Within HISS, AgAlTe2 (space group I-42d) is found to have a band gap calculated with HISS of 2.46 eV and a computed smallest vertical gap relative to the band gap E<sub>g</sub>, both from HISS of 0.00 eV. When it is measured, the band gap is 2.27 eV (300 K, room-temperature measurement quoted from Tell et al.).